Simulation summary

When tetragonal LiNiO$_2$ [I4$_1$/amd] is calculated with r2SCAN, the density is 4.91 g/cm³, the energy above competing phases is 19 meV/atom, the cohesive energy is 4.51 eV/atom and the states at Fermi level is 0.16 per eV per atom. Measurements on LiNiO2 (layered, R-3m) find a density of 4.7 g/cm³.
We ran r2SCAN on CsCl-type LaCd [Pm-3m] and found that its shear modulus is 18 GPa and its Young's modulus is 49 GPa.
When hexagonal Sc$_2$Mn$_3$Rh [P6$_3$/mmc] is calculated with r2SCAN, the density is 5.99 g/cm³, the cohesive energy is 4.25 eV/atom and the states at Fermi level is 0.743 per eV per atom.
When cubic Zr$_3$W [Pm$\bar{3}$n] is calculated with PBE, the calculated band gap is 0.00 eV.
We ran r2SCAN on orthorhombic Li$_3$MnO$_4$ [Pmn2$_1$] and found that its calculated band gap is 1.87 eV.
When Ba2ScPaO6 [Fm-3m] is calculated with PET-MAD, harmonic, on a structure that the potential relaxed and DFT didn't, the lowest optical phonon at Γ (negative if imaginary) by a learned potential is -152 cm⁻¹, the highest phonon at Γ without the LO shift by a learned potential is 799 cm⁻¹, the lowest phonon among the waves that double the cell (negative if imaginary) by a learned potential is -132 cm⁻¹, the most imaginary phonon (negative, or 0 if there is none) by a learned potential is -152 cm⁻¹, the top of the phonon spectrum by a learned potential is 801 cm⁻¹ and the frequency of the octahedra's tilt (negative if imaginary) by a learned potential is -152 cm⁻¹.
We ran r2SCAN+rVV10 on tetragonal KPO$_2$F$_2$ [I4$_1$] and found that its volume is 14.8 Å³/atom. Experimentally, KPO2F2 (Pnma) has a volume of 15.87 Å³/atom (diffraction).
We ran r2SCAN on Ce2MgGe2 [P4/mbm] and found that its volume is 24.9 Å³/atom. In experiments on it, the volume is 24.92 Å³/atom (diffraction).